1. Ir2Rh4Al3Ga3 (space group Pmmm), 1 + 1 superlattice: r²SCAN-L calculated bandgap 0.00 eV
2. YSiGe (space group P6/mmm, no. 191), (4,4) superlattice: HSE12s calculated bandgap 0.00 eV
3. SnPbSe2, freestanding sheet, bilayer, one layer rotated by 180°, Pb directly above Se: DFT-HSE06 calculated bandgap 0.00 eV
4. LaYTa2O8 (space group Cm), 2 + 2 superlattice: GW (G0W0@r²SCAN) calculated bandgap 5.15 eV
5. Ba3STeSe (space group P2/m), 1 + 1 superlattice: WC calculated bandgap 1.60 eV
6. LuOBr, freestanding sheet, 2L, parallel orientation, Br eclipsing Br: HSE06+D3 calculated bandgap 5.13 eV
7. In2Te (space group C2/m, no. 12): WC calculated bandgap 0.00 eV
8. KCs5Sb2 (space group P-6m2, no. 187): DFT-HSE06 calculated bandgap 0.51 eV
9. CoZn3 (space group I4/mmm, no. 139): DFT-HSE06 calculated bandgap 0.00 eV
10. 1T-NbS2: HSE12s calculated bandgap 0.00 eV [experiment: NbS2 (P63/mmc): band gap = 0 eV (a metal, no gap)]
11. LaCo2BC (space group I4mm): PBEsol+DMFT calculated bandgap 0.00 eV
12. Pd4AgAuSn2 (space group P4/nmm), 2 + 2 superlattice: DFT (LDA) calculated bandgap 0.00 eV
13. Al3Ni2CoRu2 (space group R3m, no. 160): vdW-DF-cx calculated bandgap 0.00 eV
14. LaAuO3 (space group Ama2): DFT-HSE06 calculated bandgap 3.40 eV
15. Ti2Rh (space group I4/mmm): DFT-HSE06 calculated bandgap 0.00 eV [experiment: Ti2Rh (phase not stated): band gap = 0 eV (a metal, no gap)]
16. BiLaLiNaSe4 (space group Pm, no. 6), (2,2) superlattice: CAM-B3LYP calculated bandgap 4.49 eV
17. In2Ti2N (space group R-3m, no. 166): DFT (LDA) calculated bandgap 0.00 eV
18. LaGaTeSe (space group Pm), 2 + 2 superlattice: LDA+SOC calculated bandgap 1.32 eV
19. LaCaTeSe (space group P4/mmm, no. 123), (1,1) superlattice: DFT-HSE06 calculated bandgap 0.00 eV
20. ZrHfN (space group P2/m, no. 10): DFT-HSE06 calculated bandgap 0.00 eV
21. PbIn2ZnSr (space group I4mm, no. 107): DFT-r2SCAN calculated bandgap 0.00 eV
22. Pb3Ir2 (space group P-3m1, no. 164): HISS+SOC calculated bandgap 0.00 eV
23. orthorhombic NiGe (space group Pnma): DFT-PBEsol calculated bandgap 0.00 eV
24. Co4FeNb (space group F-43m, no. 216): DFT-PBEsol calculated bandgap 0.00 eV
25. Si2SnGe (space group P-4m2), 2 + 2 superlattice: LC-ωPBE calculated bandgap 5.00 eV
26. SnPd2CaSi (space group I4mm, no. 107): rMS-RPBEl calculated bandgap 0.00 eV
27. GaAlAu4Mg2 (space group P-6m2, no. 187), (2,2) superlattice: DFT-PBEsol calculated bandgap 0.00 eV
28. Ru3WTi2Ta2 (space group P4mm, no. 99), (2,2) superlattice: DFT-HSE06 calculated bandgap 0.00 eV
29. NiLaGe2 (space group Cmcm, no. 63): DFT-HSE06 calculated bandgap 0.00 eV
30. SnPb3Se4 (space group C2/m, no. 12): DFT-r2SCAN calculated bandgap 0.35 eV
31. CuAg (space group Cmmm, no. 65): DFT (LDA) calculated bandgap 0.00 eV
32. Al2AsP (space group P-6m2, no. 187), (3,3) superlattice: DFT-HSE06 calculated bandgap 0.00 eV